* tetragonal YZnGa<sub>2</sub> (#123): BEEF-vdW density of states within about 0.4 eV of the Fermi energy 0.357 states/eV per atom
* trigonal Ti<sub>3</sub>TaGa<sub>2</sub>C<sub>2</sub> (#156): PET-OMat-S (machine-learned potential) B<sub>0</sub> 143 GPa
* Rh2P2SeS (P21): AM05 median photon energy hν for optical transitions 3.200 eV
* tetragonal Ca<sub>5</sub>In (#123), Ag substitutional on In, sublattice concentration 1/4: DFT-HSE06 energy of substitution 0.52 eV
* ordered W<sub>0.8</sub>Mo<sub>0.2</sub>S<sub>1.2</sub>Te<sub>0.8</sub>, P substitutional on S (site 2 of 6) in a sheet, sublattice concentration 1/18: DFT-r2SCAN total spin moment per cell 1 μ_B, largest local spin magnetic moment μ<sub>spin</sub> 0.193 μ_B
* triclinic ordered Sn<sub>0.4</sub>Ge<sub>0.2</sub>Si<sub>0.4</sub> (#1), As substitutional on Si (site 2 of 4), sublattice concentration 1/12: DFT-r2SCAN a-axis lattice constant 4.216 Å, b-axis lattice constant 5.964 Å, c-axis length 11.10 Å, avg. dopant–NN distance (4 neighbors) 2.569 Å, relative change in volume per atom 1.375 %
* monoclinic Pb<sub>6</sub>S<sub>2</sub>Se<sub>3</sub>Te (#6), Ge substitutional on Pb (site 5 of 6), sublattice concentration 1/12: MS2 (remark: doubtful: it includes the strain energy of another functional's geometry) energy of substitution 0.96 eV
* triclinic Ga<sub>2</sub>Al<sub>3</sub>InN<sub>6</sub> (#1): DFT-HSE06 median photon energy hν for optical transitions 9.071 eV
* orthorhombic Au<sub>3</sub>Ag<sub>3</sub>In<sub>2</sub> (#47): DFT-PBEsol a-axis lattice constant 4.221 Å, b-axis lattice constant 4.261 Å, c-axis length 7.930 Å, ρ<sub>calc</sub> 13.32 g/cm^3, mean distance to the closest neighbouring atom 2.893 Å, mean bond length at the Ag site for 12-fold coordination 2.935 Å
* tetragonal LaCu<sub>2</sub>Zn<sub>4</sub> (#139), Ca substitutional on La, sublattice concentration 1/4: optB88-vdW density of states within about 0.4 eV of the Fermi energy 0.303 states/eV per atom
* tetragonal Ti<sub>4</sub>RuAg (#123): DFT-PBEsol (remark: without LO-TO splitting) maximum zone-center phonon frequency (no LO-TO splitting) 333 cm⁻¹
* tetragonal ZrOTe (#129), 2D slab, 1 monolayer: DFT (LDA) electron affinity χ 4.74 eV
* tetragonal HfFeGe (#139), (1 0 0) surface, thickness t = 7.5 Å: DFT (LDA) work function φ 4.65 eV
* monoclinic Cu<sub>2</sub>HgSiS<sub>3</sub>Te (#8), Cd substitutional on Hg, sublattice concentration 1/4: DFT-HSE06 calculated widest DOS gap near the Fermi level E<sub>F</sub> 1.275 eV, calculated gap between the highest occupied and lowest unoccupied levels 1.275 eV
* cubic MgVRuCo (#216), neutral Co-site vacancy, 32-atom supercell: DFT-PBEsol (remark: doubtful: the average over energy may be far from the value at the Fermi level itself, and can even change the other way) density of states within about 0.4 eV of the Fermi energy 0.574 states/eV per atom
* tetragonal Rh<sub>3</sub>Cu<sub>4</sub> (#139), (1 1 0) surface, thickness t = 3.8 Å: DFT-PBEsol density of states within about 0.2 eV of the Fermi energy 1.778 states/eV per atom
* trigonal Y<sub>2</sub>H<sub>2</sub>ClI<sub>3</sub> (#156): HSEsol calculated widest DOS gap near the Fermi level E<sub>F</sub> 3.882 eV, calculated gap between the highest occupied and lowest unoccupied levels 3.882 eV
* Pb₂HgSnTe₃Se (Pm): DFT-PBEsol heat of formation -0.28 eV atom⁻¹
* tetragonal Pb<sub>4</sub>SnTe<sub>5</sub> (#139), (1 0 0) surface, thickness t = 4.5 Å: DFT-r2SCAN surface formation energy 0.21 J m-2
* ZnTiNb2O8 (P2), In substituting for Zn, 1 in 4: mBEEF (remark: doubtful: it includes the strain energy of another functional's geometry) energy of substitution 0.63 eV
* CaHfNi2 (P4/mmm): DFT-r2SCAN average volume per atom 17.9 Å^3/atom
* tetragonal Co<sub>2</sub>B (#140): vdW-DF density of states within about 0.4 eV of the Fermi energy 1.050 states/eV per atom, spin polarization near E<sub>F</sub> -50.45 %, largest local spin magnetic moment μ<sub>spin</sub> 0.966 μ_B [observed: ordered moment = 0.764 μB (for Co, saturation magnetization)]
* monoclinic ZrTi<sub>2</sub>NiSi<sub>4</sub> (#6), neutral Ni-site vacancy, 32-atom supercell: vdW-DF2 density of states within about 0.4 eV of the Fermi energy 0.573 states/eV per atom
* cubic MgZrCo<sub>2</sub> (#225): HSEsol+SOC calculated E<sub>gap</sub> 0.00 eV